Simulation summary

Calculations on MgZnTe₂ (space group Pmn2₁) (+2% uniaxial strain along [100]) with HSE06 yield a lattice constant a of 4.529 Å, a lattice constant b of 8.935 Å, a lattice constant c of 6.231 Å, a density of 4.543 g/cm³, a mean distance to the nearest neighbour of 2.695 Å and a shortest distance from Zn to its first shell of neighbours of 2.663 Å.
With HSE06, we obtain for ScTl3C3 (space group P63/mmc) a volume of 16.6 Å³ per atom.
With AM05, we obtain for Ag₃HfBr₇ (space group Cm) a calculated band gap of 2.37 eV.
Calculations on Nb₂Ti₃V₄ (space group P3̄m1) (+1% biaxial strain in the (0001) plane) with r2SCAN yield a density of states within about 0.2 eV of the Fermi level of 1.145 states/eV per atom, an energy relative to the unstrained cell of 1.747 meV/atom and a mean in-plane stress, positive in tension of 1.727 GPa.
With SevenNet-0 (machine-learned potential), we obtain for RbLiIrF₆ (space group P312) (remark: without LO-TO splitting) a highest zone-center phonon of 554 cm⁻¹.
With r2SCAN, we obtain for W2TiTe6 (space group P-6m2) (remark: doubtful: it includes the strain energy of another functional's geometry) a formation energy of -0.27 eV per atom.
With BEEF-vdW, we obtain for Zn₈SeTe₇ (space group Pmm2) (+3.6% shear strain between [100] and [001]) an onset of strong absorption (10 per μm) of 2.401 eV, a reflectance at 589 nm of 30.75 %, a refractive index at 589 nm of 3.468, an extinction coefficient at 589 nm of 0.265 and a refractive index at 193 nm of 1.493.
Calculations on YPd (space group Cmcm) with sX-LDA yield a calculated band gap of 0.00 eV.
With SevenNet-0 (machine-learned potential), we obtain for BaAuP (space group P6̄m2) (+0.5% uniaxial strain along [0001]) an energy relative to the unstrained cell of 0.110 meV/atom and a uniaxial stress, positive in tension of 0.264 GPa.
With LDA, we obtain for FePt₂Ga (space group P4/mmm) a bulk modulus of 237 GPa.
With SevenNet-l3i5 (machine-learned potential), we obtain for Mn4GaTl (space group Cmmm) (remark: doubtful: it relaxed to a cell whose proportions differ from the given one's by over 8%) a formation energy of 0.21 eV per atom.
With TASK, we obtain for Ti₄S₅Se₂Te (space group P3m1) a density of states within about 0.4 eV of the Fermi level of 0.433 states/eV per atom.
Calculations on Na₄CdAs₂ (space group R3̄m) with PBEsol yield a volume of 28.0 Å³ per atom.
Calculations on beta-tridymite silica (+0.75% shear strain between [11-20] and [0001]) with PBEsol+D3 yield an energy relative to the unstrained cell of 0.128 meV/atom and a shear stress of 0.317 GPa.
With r2SCAN+SOC, we obtain for Ga4NP2As (space group Pmm2) a formation energy of -0.35 eV per atom.
With PET-OMAD-S (machine-learned potential), we obtain for low-temperature monoclinic barium bismuthate (space group P2₁/c) (+3.6% shear strain between [010] and [100]) an energy relative to the unstrained cell of 3.881 meV/atom and a shear stress of 2.059 GPa.
Calculations on Ir₄Ni₅ (space group I4/mmm) with PET-OMat-S (machine-learned potential) yield a formation energy of 0.20 eV per atom.
Calculations on O1-NiO2 (space group P-3m1) (-0.8% uniaxial strain along [1-100]) with r2SCAN+rVV10 (remark: doubtful) yield an electron effective mass of 0.76 electron masses.
With LDA, we obtain for Ir7Al3 (space group C2/m) (on the lattice of Pt7Al3) a density of states within about 0.2 eV of the Fermi level of 0.722 states/eV per atom.
Calculations on Pb₂GeMgTe₄ (space group Cmmm) (at 4 GPa) with r2SCAN yield a lattice constant a of 8.680 Å, a lattice constant b of 12.26 Å, a lattice constant c of 4.350 Å, a density of 7.332 g/cm³, a mean distance to the nearest neighbour of 3.051 Å and a shortest distance from Pb to its first shell of neighbours of 3.064 Å.
In the lab, CoPt3 (Pm-3m) shows a saturation moment per atom of 0.7 μB. Calculations on CoPt3 (space group Pm-3m) with vdW-DF-cx yield a magnetic moment of 0.68 μB per atom.
With r2SCAN, we obtain for Fe₄Co₃PtB₄ (space group Amm2) a density of 9.358 g/cm³, a mean distance to the nearest neighbour of 2.088 Å, a lattice constant a of 7.174 Å, a lattice constant b of 4.288 Å, a lattice constant c of 7.366 Å and a mean distance from the Pt site to its 15 nearest neighbours of 2.563 Å.
With r2SCAN, we obtain for Cr2OTeBr2 (space group Pmmn) (at 1 GPa) a magnetic moment of 1.05 μB per atom.
Calculations on Pd₄Cu₃Sn₂ (space group C2/m) (-2% biaxial strain in the (100) plane) with SevenNet-l3i5 (machine-learned potential) yield an energy relative to the unstrained cell of 6.372 meV/atom and a mean in-plane stress, positive in tension of -3.308 GPa.